Simulation summary

r2SCAN+rVV10 gives AuAlF8 (space group C2/m) a magnetization M of 0.0 Bohr magnetons per atom.

r²SCAN predicts that a H interstitial (H_{i}) in Sc3Mg8Al (space group P-3m1) has an interstitial hydrogen binding energy of 0.87 eV, a relaxation volume Ω_rel of an interstitial hydrogen atom of 2.5 Å^3 and a H-induced change in net cell magnetic moment (one atom added) of -0.49 μB.

r2SCAN+rVV10 predicts that the Tl3PmCl6(010) surface (space group P21/c) has an E_surf of 0.2 J/m2.

r²SCAN gives the Pt7Cu3Al2(001) surface (space group C2/m) an electron work function of 5.6 eV.

r²SCAN gives the Zr6CuAu2(010) surface (space group Fmmm) an electron work function of 3.9 eV.

r²SCAN predicts that Li2BeO2 (space group P21/c) has a theoretical density of 2.37 g/cm^3, a decomposition energy (negative if stable) of 7 meV atom⁻¹ and an E_coh per atom of 4.91 eV/atom.

r²SCAN predicts that Hf32O15N32 (space group P1) has a formation energy from the elements of -2.4 eV/atom.

r²SCAN predicts that the AgPd7O12(001) surface (space group P2/m) has an E_surf of 0.7 J/m2.

HSE predicts that CaTiO3 (space group R3c) has a theoretical band gap E_g of 4.5 eV. As measured, CaTiO3 (orthorhombic perovskite, Pnma) has a band gap of 3.5 eV.

r²SCAN gives Ba3Sr2Sc4NbO13 (space group P4/mmm) a formation energy from the elements of -3.4 eV/atom.

r2SCANh predicts that a neutral O vacancy in GaAl3O6 (space group Ia-3) has a change in total cell magnetization due to one vacancy of 0.00 μB.

r2SCAN+rVV10 predicts that CoRhAl2 (space group Fm-3m) has a theoretical band gap E_g of 0.0 eV.

HSE06, as a correction to r2SCAN+rVV10 gives the (010) surface of AgSnF6 (space group P-1) an ionization potential from the HSE06 hybrid functional of 10.42 eV.

r²SCAN predicts that RhIr8HgAl8 (space group P4/nmm) has a magnetization M of 0.0 Bohr magnetons per atom.

r²SCAN gives Ag14Sb12O37 (space group P1) a theoretical band gap E_g of 0.2 eV.

HSE gives Na4Ag4GaAl7O16 (space group P1) a formation energy from the elements of -2.2 eV/atom.